DFT results

Formula; Symmetry; Case; expt.; Theory; Remark; Result
ordered Si0.125Ge0.875; P3m1; B substitutional on Ge (B_Ge) (site 5 of 7), 1 out of 28; -; r2SCAN; doubtful: it includes the strain energy of another functional's geometry; substitution energy 0.98 eV
(001) W2MoSi6 surface; C222; 19.8 Å thick film; -; PBEsol; -; "mean distance to the nearest neighbour 2.511 Å; distance between the film's outermost nuclei 17.68 Å; shortest distance between two atoms 2.425 Å"
yttrium antimonide; -; film, in (001) orientation,, around 9 Å in thickness; -; HSE06; -; calculated band gap 0.00 eV
lithium bromide; P6_3/mmc; neutral Li interstitial (Li_i), 48-atom supercell; undoped LiBr (rock salt, Fm-3m): band gap = 7.6 eV (mostly low-temperature values); HSE06+D3(BJ); -; "calculated widest gap near the Fermi level 5.755 eV; calculated gap between filled and empty levels 0.000 eV; net spin moment of the cell 1 μB; largest spin moment on one atom 0.006 μB"
ordered Cd0.25Zn0.75O; Amm2; -; -; PBE; -; mean electron effective mass 0.11 electron masses
ordered In0.5GaAl0.5O3; R3; neutral Al vacancy defect (Vac_Al), 40-atom supercell; -; AM05; -; "net spin moment of the cell 2.999 μB; largest spin moment on one atom 0.403 μB"
stishovite (silicon dioxide); P4_2/mnm; -; volume = 7.77 Å³/atom (diffraction); optB88-vdW; -; volume 8.1 Å³ per atom
lithium arsenide; P6/mmm; neutral As vacancy defect (Vac_As), 32-atom supercell; -; PBE+D3(BJ); doubtful: the moment doesn't fit the electron count, so bands are partly filled on this k-mesh; "net spin moment of the cell 0.889 μB; largest spin moment on one atom 0.017 μB"
ZrOSe; P2_13; -; -; PBEsol; -; "lattice constant a 5.795 Å; density 6.354 g/cm³; mean distance to the nearest neighbour 2.287 Å; shortest distance between two atoms 2.098 Å"
(010) ordered NbAs0.5P0.5 surface; Imm2; 8.6 Å thick film; -; PW91; -; density of states within about 0.2 eV of the Fermi level 0.742 states/eV per atom
MgCu2; Fd-3m; -; -; PBE; -; density of states within about 0.4 eV of the Fermi level 0.380 states/eV per atom
(0001) beta-silicon nitride surface; P6_3/m; 5.8 Å thick film; Si3N4 (amorphous): electron affinity = 2.1 eV; vdW-DF-cx; -; electron affinity 3.85 eV